Q: What does HSEsol give for orthorhombic RbTl4Br2Cl3 (space group #71)?
A: The calculated band gap E_g is 3.17 eV.

Q: What does r²SCAN give for monoclinic NaScSnF6 (space group #15)?
A: The calculated band gap E_g is 3.11 eV.

Task: estimate the HSE06+D3 result for LiNbSe2 (space group P63/mmc).
Answer: calculated band gap E_g 1.01 eV

Q: What does r²SCAN give for monoclinic VSO4·H2O (space group #15)?
A: The calculated band gap E_g is 2.55 eV.

Task: estimate the HSE result for hexagonal BaHgO2 (space group #194).
Answer: calculated band gap E_g 3.86 eV

Q: What does HSE give for rhombohedral Sr3Sb2Te2S4 (space group #166)?
A: The calculated band gap E_g is 1.27 eV.

Q: What does r2SCAN+rVV10 give for LiTl4Cl5 (space group P4/m)?
A: The calculated band gap E_g is 3.02 eV.

Task: estimate the an optimally tuned hybrid with spin-orbit coupling result for cubic RaTiO3 (space group #221).
Answer: calculated band gap E_g 2.91 eV

Task: estimate the DD-r2SCANH with spin-orbit coupling result for cubic K2TlScF6 (space group #216).
Answer: calculated band gap E_g 8.80 eV

When PbBr2 (Pnma) is measured, the band gap is 4.1 eV (8 K, two-photon excitation spectroscopy).
Task: estimate the DD-r2SCANH with spin-orbit coupling result for cotunnite-type PbBr2 (space group Pnma).
Answer: calculated band gap E_g 3.94 eV

Task: estimate the HSE result for monoclinic Na2(N3)F (space group #12).
Answer: calculated band gap E_g 5.39 eV

Q: What does r²SCAN give for orthorhombic RaCu2O4 (space group #65)?
A: The calculated band gap E_g is 1.07 eV.

Task: estimate the r²SCAN result for CePd2Al5 (space group Immm).
Answer: calculated band gap E_g 0.00 eV

Task: estimate the PBE0 result for cubic K2TiF6 (space group #225).
Answer: calculated band gap E_g 8.20 eV

Task: estimate the r²SCAN result for orthorhombic NaZnPO4 (space group #74).
Answer: calculated band gap E_g 3.75 eV

Q: What does r²SCAN give for orthorhombic K2SiP2 (space group #72)?
A: The calculated band gap E_g is 1.52 eV.